{"compound": "stannite-type CZTSe", "system": "under biaxial strain of +0.5% in the (100) plane", "method": "GGA-PBE", "remark": "without LO-TO splitting", "top zone-centre optical mode [1/cm]": 212, "measured": "unstrained Cu2ZnSnSe4 (I-4): highest zone-centre phonon 236 cm⁻¹ (powder, Raman)"}
{"compound": "trigonal ordered ZnS0.5Se0.5", "space_group": "P3m1", "system": "+2.4% equibiaxial strain in (0001), other strain components zero", "method": "GGA-PBEsol", "remark": "without LO-TO splitting", "top zone-centre optical mode [1/cm]": 317}